Calculated properties

Q: What does BLYP give for GdAlO3 perovskite (space group Pnma) (remark: in its own antiferromagnetic order)?
A: The total magnetic moment per atom is 0.0 μ_B/atom.

Task: estimate the LAK result for pyrite-type platinum diantimonide.
Answer: volume per atom 24 A^3/atom
In experiments on it, the volume is 22.28 Å³/atom (diffraction).